{"formula": "Ta4GaTe4S4", "sg": "F-43m", "xc": "r2SCAN+SOC", "cell volume per atom [Å3/atom]": 25}
{"formula": "L12 ZrPt3", "sg": "Pm-3m", "xc": "DFT (PBEsol)", "cell volume per atom [Å3/atom]": 16, "experiment": "volume = 15.88 Å³/atom (diffraction)"}
{"formula": "LaTiAlGe2", "sg": "No. 119", "xc": "DFT (r2SCAN)", "cell volume per atom [Å3/atom]": 20}
{"formula": "Cd2SnSeS3", "sg": "No. 1", "xc": "DFT (r2SCAN)", "cell volume per atom [Å3/atom]": 27}
{"formula": "wurtzite cadmium selenide", "xc": "vdW-DF2", "cell volume per atom [Å3/atom]": 32, "experiment": "volume = 28.05 Å³/atom (diffraction)"}
{"formula": "Ba4MgZnBi4", "sg": "No. 23", "xc": "DFT (r2SCAN)", "cell volume per atom [Å3/atom]": 39}
{"formula": "CoNiZn2", "sg": "No. 225", "xc": "DFT (PBEsol)", "cell volume per atom [Å3/atom]": 11}
{"formula": "AsNO", "sg": "No. 9", "xc": "MACE-MPA-0 (machine-learned potential)", "cell volume per atom [Å3/atom]": 16}